Computed values

* Mg8PdAu2 (C2/m): DFT (r2SCAN) volume 19.3 Å³/atom
* CrPSe3 (Pnma, No. 62): r2SCAN+rVV10 volume 21.6 Å³/atom
* Zn3Mn6O16 (P21, No. 4): r2SCAN+U volume 10.9 Å³/atom
* Ca2NiIn2 (C2/m, No. 12): DFT (r2SCAN) volume 25.1 Å³/atom
* CsCuHgF6 (Imma): DFT (r2SCAN) volume 16.5 Å³/atom
* Hf3ZnGa3 (C2/m, No. 12): DFT (r2SCAN) volume 17.7 Å³/atom
* La(SeO3)F (P21/c, No. 14): DFT (r2SCAN) volume 15.2 Å³/atom
* Rb3ScNb2O8 (P-3m1): DFT (r2SCAN) volume 17.6 Å³/atom
* ordered Sr2.5Ca2.5Bi3 (Amm2, No. 38): r2SCAN+rVV10 volume 34.7 Å³/atom
* Ca2PdAlO6 (P21/c, No. 14): DFT (r2SCAN) volume 10.7 Å³/atom
* C28H34N4O4 (P-1, No. 2): r2SCAN+rVV10 volume 8.6 Å³/atom
* K2VS2F (P-3m1, No. 164): DFT (r2SCAN) volume 20.1 Å³/atom
* ZrSnGe (Cmcm, No. 63): DFT (r2SCAN) volume 20.6 Å³/atom
* Ca2AlGe3 (Pnma, No. 62): DFT (r2SCAN) volume 22.9 Å³/atom
* TlHoCoCl6 (P312, No. 149): r2SCAN+U+rVV10 volume 28.8 Å³/atom
* Na6PdF8 (Fm-3m, No. 225): DFT (r2SCAN) volume 13.2 Å³/atom
* LaAl3AmO7 (P21, No. 4): DFT (r2SCAN) volume 13.6 Å³/atom
* Y2ZrAu6 (C2/m, No. 12): DFT (r2SCAN) volume 20.4 Å³/atom
* Li2LaNpO2Se2 (P4mm, No. 99): DFT (r2SCAN) volume 18.5 Å³/atom
* BiPdSbO6 (P-31c, No. 163): DFT (r2SCAN) volume 13.2 Å³/atom
* ScMgAu (P63/mmc, No. 194): DFT (r2SCAN) volume 19.6 Å³/atom
* YbIrGe (Pnma, No. 62): DFT (r2SCAN) volume 18.4 Å³/atom; vs observed: volume = 17.85 Å³/atom (diffraction)
* HfZrCo2Zn (Imm2): DFT (r2SCAN) volume 15.6 Å³/atom
* Rb3AgZn2F9 (P-3m1, No. 164): DFT (r2SCAN) volume 14.7 Å³/atom
* TlCuPS3 (P21/c, No. 14): DFT (r2SCAN) volume 22.9 Å³/atom
* Y2NpPuO8 (Pmmm, No. 47): DFT (r2SCAN) volume 12.6 Å³/atom
* MgCrRu2 (P4/mmm, No. 123): DFT (r2SCAN) volume 13.8 Å³/atom
* SrMgPt4 (F-43m): DFT (r2SCAN) volume 18.6 Å³/atom
* NiCuSn4 (P4/mmm, No. 123): DFT (r2SCAN) volume 21.1 Å³/atom
* BaV2O6 (P21/c): DFT (r2SCAN) volume 13.3 Å³/atom
* W11MoO36 (Pmmm, No. 47): DFT (r2SCAN) volume 14.9 Å³/atom
* Hf2Rh5Al (Pbam, No. 55): DFT (r2SCAN) volume 15.1 Å³/atom